Calculated properties

Within DFT (PBEsol), Na6AsPS4Se4 in P1, no. 1 (-0.5% biaxial strain in the (001) plane) is found to have an orientationally averaged effective hole mass (harmonic average) of 0.818 m_0, an E_strain of 0.295 meV atom⁻¹ and an avg. in-plane stress (+ = tension) of -0.222 GPa. Within DFT (PBEsol), CoNiZnSn in P4mm, no. 99 is found to have a net spin moment of 0.17 μB per atom. MgInAlO4 in Imma, no. 74 was studied in HSE06@PBE, where its calculated band-gap energy equals 4.30 eV. GeSiO4 in C222_1, no. 20 (+2% uniaxial strain along [001], other dimensions held) was studied in DFT (PBE), where its E_strain equals 0.449 meV atom⁻¹ and its uniaxial stress σ (positive in tension) equals 0.835 GPa. Ti2IrNiSi2 in P2_1/m, no. 11 (+1.5% uniaxial strain along [001], other dimensions held) was studied in DFT (r2SCAN) (remark: doubtful: the average over energy may be far from the value at the Fermi level itself, and can even change the other way), where its DOS near EF (about ±0.4 eV) equals 0.618 states/eV per atom. GeSn5N8 in Pm (+3% shear strain between [001] and [010]) was studied in DFT (PBE), where its E_strain equals 1.387 meV atom⁻¹ and its stress in shear equals 0.901 GPa. Mn2AlB2 MAB phase (-0.8% uniaxial strain along [100]) was studied in DFT (PBE), where its calculated band-gap energy equals 0.00 eV. Experiment gives unstrained Mn2AlB2 (Cmmm) a band gap of 0 eV (metallic, no gap). YGa4N5 in C2/m, no. 12 was studied in DFT (PBEsol), where its V/N equals 10.5 A^3/atom. Ag4Sn in Ccce, no. 68 was studied in DFT (PBE), where its DOS near EF (about ±0.2 eV) equals 0.384 states/eV per atom. Within RPBE, RbLiPb2Cl6 in P4/mmm, no. 123 (at 3 GPa) is found to have an orientationally averaged effective hole mass (harmonic average) of 0.234 m_0. Within rev-vdW-DF2, SnSiNSb in P3m1, no. 156 (at 6 GPa) is found to have a DOS near EF (about ±0.2 eV) of 0.211 states/eV per atom and a mean Fermi speed of 5.455 10⁵ m/s. Within DFT (PBE), PdAu3Sn2 in C2/m, no. 12 (+1.5% biaxial strain in the (001) plane) is found to have a V/N of 21.2 A^3/atom. HfZrTi2Se8 in Pm, no. 6 was studied in DFT (PBEsol), where its ΔEf equals -1.14 eV per atom. Within PET-MAD-S 1.6+D3(BJ) (machine-learned potential), W2Se3Te in P-3m1, no. 164 is found to have a ΔEf of -0.47 eV per atom. antiperovskite Li3OF was studied in SevenNet-0 (machine-learned potential), where its lowest Γ-point phonon frequency excluding acoustic modes (imaginary reported as negative) equals -229.8 cm^-1. CuAu-ordered GaAlAs2 (-1% uniaxial strain along [001]) was studied in GFN1-xTB (tight binding), where its V/N equals 22.7 A^3/atom. Within DFT (PBEsol), SrGeS3 in R3m, no. 160 is found to have a V/N of 21.4 A^3/atom. Within DFT (r2SCAN), Ta5NbN3 in Cm, no. 8 is found to have a minimum first-shell distance around N of 2.140 Å and a longest center-to-vertex distance in the N coordination polyhedron of 2.177 Å. A-La2O3 was studied in DFT (PBEsol), where its GH equals 43.64 GPa, its VRH Young's modulus equals 117.1 GPa, its elastic stiffness c11 equals 215.9 GPa, its elastic stiffness c12 equals 130.7 GPa and its elastic stiffness c13 equals 86.39 GPa. GaAl4P5 in Imm2 was studied in MACE-MPA-0 (machine-learned potential), where its V/N equals 20.7 A^3/atom. Within DFT (r2SCAN), Cu (+0.8% biaxial strain in the (001) plane) is found to have a DOS near EF (about ±0.2 eV) of 0.292 states/eV per atom and a mean Fermi speed of 11.38 10⁵ m/s. Within SCAN, HfMoN2 in P-6m2, no. 187 (on the lattice of HfZrN2) (remark: doubtful) is found to have a mean Fermi speed of 3.275 10⁵ m/s. Within DFT (PBEsol), Ti4PtNi3Si4 in Pm, no. 6 (+2.4% biaxial strain in the (001) plane, other dimensions held) is found to have a calculated band-gap energy of 0.00 eV. Within DFT (PBEsol), WV6N7 in R-3, no. 148 is found to have a V/N of 8.7 A^3/atom. perovskite NaMgF3 in Pnma, no. 62 was studied in DFT (PBEsol), where its bulk modulus equals 72 GPa. Experimentally, NaMgF3 (Pnma) has a bulk modulus of 75.7 GPa (orthorhombic perovskite, 298 K, adiabatic, isotropic average). SnSi3 in P-4m2, no. 115 (+3% biaxial strain in the (001) plane) was studied in PET-OMat-S (machine-learned potential) (remark: without LO-TO splitting), where its ω_max(Γ) equals 421 cm^-1. MgCdZnO3 in P3m1, no. 156 was studied in HSE06@PBE, where its calculated minimum direct band gap equals 2.724 eV. gamma-MoC (+0.5% uniaxial strain along [0001]) was studied in MACE-MPA-0 (machine-learned potential), where its V/N equals 10.3 A^3/atom. MoSSe in Cm, no. 8 was studied in PBE+D3(BJ) (remark: doubtful), where its electron effective mass equals 0.56 m_0. An ultrathin sheet of CaZnCl4 (+3% biaxial strain in its plane) was studied in DFT (PBE), where its avg. NN distance rNN equals 2.566 Å, its thickness between the outermost atoms equals 2.706 Å, its minimum first-shell distance around Cl equals 2.482 Å and its longest center-to-vertex distance in the Cl coordination polyhedron equals 2.788 Å. Rb2PdCl6 in Fm-3m, no. 225 (on the lattice of Cs2PdCl6) was studied in DFT (PBE), where its electron effective mass equals 1.10 m_0. Within SevenNet-l3i5 (machine-learned potential), Sr2RuTaO6 in P4/mmm, no. 123 (+1.5% uniaxial strain along [110]) is found to have a V/N of 13.2 A^3/atom.